Calculated properties

Formula; Symmetry; Case; expt.; Theory; Volume per atom [Å^3/atom]
Nb2AlC MAX phase; P63/mmc; at 2 GPa; -; DFT (PBE); 14
zinc-blende CdTe; F-43m; -; volume = 34.01 Å³/atom (diffraction); LAK; 38
B1 TaC; -; -0.8% biaxial strain in the (001) plane; unstrained TaC (Fm-3m): volume = 11.04 Å³/atom (diffraction); DFT (PBEsol); 11
AlB3N4; P-43m, No. 215; -; -; SCAN; 7
KLaS2; R-3m, No. 166; at 3 GPa; KLaS2 (R-3m) at ambient pressure: volume = 28.79 Å³/atom (300 K, diffraction); DFT (PBEsol); 26
zinc blende CdS; -; -; volume = 24.81 Å³/atom (diffraction); Stillinger-Weber (force field); 25
CoAgAl2; Fm-3m, No. 225; -; -; DFT (PBE); 14
LiBeAs; P4/nmm; -; volume = 14.57 Å³/atom (diffraction); PET-OMat-S (machine-learned potential); 14
TiTaNb2C4; P4/mmm, No. 123; -; -; DFT (r2SCAN); 11
AgAl; P-3m1, No. 164; -; AgAl (R-3m): volume = 17.18 Å³/atom (diffraction); DFT (PBE); 17
CaAl2Ga2; P-3m1, No. 164; -; CaAl2Ga2 (I4/mmm): volume = 20.16 Å³/atom (diffraction); DFT (r2SCAN); 22
B2AsN; P-4m2, No. 115; -; -; DFT (r2SCAN); 10
ZrTiN2; P4/mmm, No. 123; -; -; PET-OMAD-S (machine-learned potential); 11
calcite-type AlBO3; R-3c, No. 167; -; volume = 7.91 Å³/atom (diffraction); DFT (LDA); 8
Hf2Ge; I4/mcm; -; -; MACE-MPA-0 (machine-learned potential); 19
In2GaN3; P-3m1; -; -; DFT (PBEsol); 11
half-Heusler TiIrSb; -; -; -; PET-OMAD-S (machine-learned potential); 19
MgCN2; R-3m; -; -; DFT (LDA); 10
Ta2RuAl; I4/mmm; -; -; DFT (r2SCAN); 16
B2 BePd; Pm-3m; -; volume = 11.13 Å³/atom (diffraction); PET-OMat-S (machine-learned potential); 11
MgSiSe3; R-3, No. 148; -; -; DFT (PBEsol); 21
LiBGeO4; I-4; at 3 GPa; LiBGeO4 (I-4) at ambient pressure: volume = 9.99 Å³/atom (diffraction); rev-vdW-DF2; 10
GaBAs2; R3m, No. 160; -; -; DFT (PBE); 19
tetragonal PdO; P4_2/mmc, No. 131; at 5 GPa; PdO (P42/mmc) at ambient pressure: volume = 12.23 Å³/atom (diffraction); DFT (PBEsol); 12
CaMgS2; P4/mmm, No. 123; -; -; DFT (r2SCAN); 21
Ag; Fm-3m; -; volume = 16.87 Å³/atom (diffraction); WC; 17
LaAgSb2; P4/nmm, No. 129; at 2 GPa; -; DFT (LDA); 24
zinc blende SiGe; -; -0.8% biaxial strain in the (001) plane; -; DFT (r2SCAN); 21
NiSi2; Fm-3m, No. 225; at 20 GPa; NiSi2 (Fm-3m) at ambient pressure: volume = 13.17 Å³/atom (diffraction); DFT (PBE); 12
clausthalite (PbSe); -; -; volume = 28.71 Å³/atom (diffraction); DFT (LDA); 27
zinc blende BP; F-43m, No. 216; -3% biaxial strain in the (111) plane; unstrained BP (F-43m): volume = 11.68 Å³/atom (diffraction); PBEsol+D3(BJ); 11
CaCrSe4; I41/amd; -; -; DFT (PBEsol); 27